Computed values

Na3AuS2 [R-3c, No. 167] | HSEsol | volume 23 Å³ per atom [experiment: volume 23.31 Å³/atom (diffraction)]
SnBiAsTe [P21/m] | rev-vdW-DF2 | density 7.52 g/cm³ | energy above competing phases 29 meV/atom | states at Fermi level 0.05 per eV per atom
BiCoF6 [P2/c, No. 13] | r²SCAN+U | density 6.19 g/cm³ | energy above competing phases 51 meV/atom
La2Ni3Th2O10 [I4/mmm, No. 139] | r2SCAN meta-GGA | net magnetic moment 0.0 μB per atom
ZnCo2InSe4 [P-42m] | r2SCAN meta-GGA | spin polarisation of a current along its best direction 0.0 % | largest altermagnetic splitting 0.00 eV | mean altermagnetic splitting 0.000 eV | lead of the best altermagnetic order over the best other -158.2 meV per magnetic atom
SrV2O6 [Pmn21] | r²SCAN+rVV10 | volume 16 Å³ per atom [experiment: SrV2O6 (Pnma): volume 12.49 Å³/atom (diffraction)]
CaSc2ZrO6 [R3, No. 146] | r2SCAN meta-GGA | volume 13 Å³ per atom
Al6C3N2 [R-3m, No. 166] | DFT (PBE) | bulk modulus 164 GPa
AgSn2As2 [R-3m, No. 166] | r2SCAN meta-GGA | density 6.69 g/cm³ | cohesive energy 2.99 eV/atom | states at Fermi level 0.21 per eV per atom
Rb2OsCl6 [I4/mmm, No. 139] | r²SCAN+rVV10 | formation energy -1.5 eV per atom
KHf2O3F3 [P-6, No. 174] | HSE06 hybrid DFT | computed band gap 5.2 eV
CrTiO4 [I4_1md, No. 109] | r2SCAN meta-GGA | formation energy -2.7 eV per atom
NaCrSiO4 [Imma, No. 74] | r²SCAN+U | density 4.09 g/cm³ | energy above competing phases 167 meV/atom
CuCrO3 [Im-3, No. 204] | the learned potential PET-OMATPES, at its own relaxed structure and not DFT's | volume in a learned potential, at its own relaxed structure 9.26 Å³ per atom | formation energy in a learned potential, at its own relaxed structures -1.553 eV per atom | energy above rivals in a learned potential, at its own relaxed structures 86 meV per atom
CaMn7O12 [Im-3] | r2SCAN meta-GGA | formation energy -2.2 eV per atom
Nb4Fe7Ge6 [Im-3m] | DFT (PBEsol) | net magnetic moment 0.1 μB per atom